* layered perovskite Ta2SrK2O7: r2SCAN, of the electrons alone, at long wavelengths n 1.959, refractive index anisotropy (Δn) 0.111
* scandium(III) selenide (Sc2Se3) [No. 12]: HSE06+D3 theoretical energy gap 1.12 eV [measured: Sc2Se3 (Fddd): band gap 2.13 eV]
* bertrandite (Be4Si2O9H2): r2SCAN+rVV10 formation energy from the elements -2.71 eV atom⁻¹
* Au3Ra2Ge5 [No. 72]: r²SCAN atomic volume 23.7 A^3/atom
* ZnNaRbTe2 [No. 66]: r2SCAN+rVV10 lowest zone-center optical phonon frequency 34 cm-1, highest zone-centre vibrational frequency including the LO shift 223 cm-1
* Ti2AlC MAX phase [P63/mmc]: r2SCAN, from the Fermi surface ⟨ωp⟩ 3.95 eV
* Cu2SrO4 [No. 69], temperature: 300: Boltzmann equation in PET-MAD, on a structure that the potential relaxed and DFT didn't orientationally averaged κph at T = 300 K from the BTE with MLIP force constants 13.83 W/mK, phonon thermal conductivity in the direction of highest conductivity at 300 K from Boltzmann transport calculations with an ML potential 32.13 W/mK, smallest eigenvalue of κ_lat (ML potential, phonon BTE, T = 300 K) 4.66 W/mK, anisotropy factor κ_lat(max)/κ_lat(min) at T = 300 K from the BTE with MLIP force constants 6.89, directionally averaged lattice thermal conductivity κL of the isotopically pure crystal at 300 K from the phonon BTE with an ML potential 14.01 W/mK, MLIP-predicted mean relative line width of the phonon modes at 300 K from the Peierls-Boltzmann equation 1.8 %
* NiAs-type IrSb: r²SCAN cohesive energy of the solid 5.06 eV atom⁻¹, density of states at the Fermi energy 0.449 per eV per atom
* NaSnP [P63mc]: r²SCAN atomic volume 25.6 A^3/atom
* TiNbIn [I4mm]: r2SCAN+rVV10 ρ 7.57 g/cm³, cohesive energy of the solid 4.88 eV atom⁻¹, density of states at the Fermi energy 0.754 per eV per atom
* Sc2Ti2O7 [C2/m]: r²SCAN formation energy from the elements -3.56 eV atom⁻¹
* arsenopyrite-type RuSbTe: optB86b-vdW formation energy from the elements -0.28 eV atom⁻¹
* NaAsSe2 [C2/c]: r²SCAN decomposition energy ΔEd (compound minus competing phases) 13 meV atom⁻¹
* Ge5Te4Se [R3m]: HSE06 theoretical energy gap 0.72 eV
* Sn2K2O3 [No. 8]: PBEsol atomic volume 21.1 A^3/atom [measured: Sn2K2O3 (R-3m): volume 21.28 Å³/atom (diffraction)]
* lead selenite (PbSeO3) [No. 160]: r2SCAN+rVV10 theoretical smallest direct band-gap energy Eg,dir 2.69 eV [measured: PbSeO3 (P21/m): band gap 3.17 eV]
* Pd3CdPbS2 [R-3m]: PBEsol phonon-limited resistivity along the most conductive direction at 300 K 36.16 μΩ·cm, resistivity anisotropy ρ_max/ρ_min 1.07, Ziman resistivity ρe-ph at T = 77 K 7.60 μΩ·cm, phonon-limited temperature coefficient of resistivity α (300 K) 0.35 % per K, Drude relaxation time at 300 K 15.4 fs, PBEsol plasma energy 2.93 eV
* AgSrP [No. 194]: PBE formation energy from the elements -0.78 eV atom⁻¹
* K4In2H [Cmmm]: a learned potential, on a structure that the potential relaxed and DFT didn't volume after relaxation with a machine-learning interatomic potential instead of DFT 33.70 A^3/atom, E_f (MLIP energy and geometry, not DFT-relaxed) -0.084 eV atom⁻¹, energy relative to competing phases from a machine-learning potential, on a geometry optimized with the potential but not with DFT 74 meV atom⁻¹
* sodium manganese trifluoride (NaMnF3) [No. 161]: a switching path (energies and Berry phases in r2SCAN+U) intrinsic coercive field 13.9 MV/cm
* KZn(SO4)Cl [P3]: r²SCAN ω_max(Γ) without LO-TO splitting 1214 cm-1, frequency ω of the phonon with the highest infrared intensity 1061 cm-1, fraction of the total IR intensity in the strongest line 55 %, IR intensity of the strongest mode 1956 km/mol per formula unit, total IR intensity per unit volume 23.69 km/mol per Å³
* Sr2K2OI4 [No. 72], temperature: 300: r2SCAN+rVV10 phonon thermal conductivity κph in the direction where it is highest, from the Boltzmann equation with r2SCAN at 300 K 1.14 W/mK, direction-averaged phonon thermal conductivity of the isotopically pure crystal at 300 K from the Boltzmann transport equation with r2SCAN 0.67 W/mK, r2SCAN BTE 4ph share of heat-carrying phonon scattering at T = 300 K 17 %, phonon mean free path at 50% cumulative lattice thermal conductivity at 300 K (BTE, r2SCAN) 5.6 nm
* RuTcLa [No. 74]: r²SCAN magnetic moment 0.00 μB/atom
* Cd2Mn3O8 [C2/m]: r2SCAN+U formation energy from the elements -1.76 eV atom⁻¹